[DFT (LDA)] MnNiS2 (Fd-3m): unit-cell edge length a = 9.429 angstrom, density ρ = 5.633 g/cm^3, average distance from each atom to its closest neighbor = 2.344 angstrom
[PBE+U] Gd2RuAl (P6_3cm): atomic volume = 22.8 Å³/atom
[DFT (LDA)] ordered Hf0.5Zr0.5Mn2 (P6_3mc), non-spin-polarized: average DOS within approximately ±0.4 eV of the Fermi level = 1.345 states/eV per atom
[DFT-PBE] NiClI, 2D sheet: largest single-site spin moment (m_max) = 1.334 μ_B
[DFT-PBE] AgCuAu (I4mm), pressurized to 16 GPa: average DOS within approximately ±0.2 eV of the Fermi level = 0.265 states/eV per atom, mean magnitude of the group velocity on the Fermi surface = 10.62 10⁵ m/s
[DFT-PBE] TiRuO3 (R-3): relative energy vs. the R3c polymorph = 126.9 meV/atom
[DFT (LDA)] RuWN2 (R-3m): average DOS within approximately ±0.2 eV of the Fermi level = 0.592 states/eV per atom, mean magnitude of the group velocity on the Fermi surface = 5.472 10⁵ m/s
[DFT-PBEsol] antimony(III) telluride, 2D sheet: E_vac − E_CBM = 4.27 eV
[DFT-PBEsol] Co11Pd3 (P3m1), +2.4% biaxial (0001) strain at constant perpendicular cell length: average distance from each atom to its closest neighbor = 2.469 angstrom, shortest bond length from Co to its first coordination sphere = 2.410 angstrom, first-shell Co bond distance (max.) = 2.659 angstrom
[MACE-MPA-0 (machine-learned potential)] HfZrTi2O8 (I-4m2): atomic volume = 12.5 Å³/atom
[SCAN] PbSnHfTiO6 (F-43m): directionally averaged hole effective mass (harmonic mean) = 0.429 m0
[DFT-PBEsol] W2Rh2C (R-3m): formation energy = -0.07 eV per atom
[DFT-PBE] HfZrGe2O8 (Pmmm), (001) biaxial strain, ε = -1%: CBM effective mass = 0.27 m0
[DFT-r2SCAN] Sn3GeSi2 (Imm2) (remark: doubtful: it includes the strain energy of another functional's geometry): formation energy = 0.13 eV per atom
[DFT-r2SCAN] ordered SnS1.5Se0.5 (Imm2), (001) biaxial strain, ε = +0.75%: E_strained − E_unstrained = 0.563 meV/atom, average in-plane stress (σ_xx + σ_yy)/2 (tensile > 0) = 0.531 GPa
[PET-OMat-S+D3(BJ) (machine-learned potential)] Sn3S2Se4 (P-3m1), P-3m1 chemical order, 33% hetero-pairs: atomic volume = 24.6 Å³/atom
[GW (G0W0 from PBE)] CaMg2AsBi (P3m1): calculated E_g = 1.24 eV
[PET-MAD-S 1.6 (machine-learned potential)] Pb5SSeTe3 (I4mm), uniaxial strain ∥ [001]: -0.8%: atomic volume = 32.2 Å³/atom
[BLYP] copper (remark: doubtful): polycrystalline P-wave velocity = 4.468 km s⁻¹, isotropic aggregate V_S = 2.122 km s⁻¹, elastic-constant Debye temperature T_D = 305.4 K; vs measured: longitudinal speed of sound = 4.76 km/s (polycrystal, 295 K), transverse speed of sound = 2260 m/s (mean value), Debye temperature = 320 K (approximate, rounded value)
[DFT-PBEsol] GaGe11 (Cm): atomic volume = 18.3 Å³/atom
[DFT-PBEsol] B2AlSb3 (C222_1): B_0 = 81 GPa
[DFT-PBE] TiNbMo2 (C2/m): isotropic aggregate V_S = 2.556 km s⁻¹, elastic-constant Debye temperature T_D = 337.6 K
[MACE-MPA-0 (machine-learned potential)] CeNO4 (Cmcm), -1.5% uniaxial strain along [100]: atomic volume = 17.2 Å³/atom
[DFT-PBE] NbMoN2 (P6_3/mmc), uniaxial strain ∥ [0001]: +2.4%: unit-cell edge length a = 2.874 angstrom, lattice parameter c = 11.86 angstrom, density ρ = 8.490 g/cm^3, average distance from each atom to its closest neighbor = 2.194 angstrom, shortest bond length from Mo to its first coordination sphere = 2.161 angstrom, first-shell Mo bond distance (max.) = 2.161 angstrom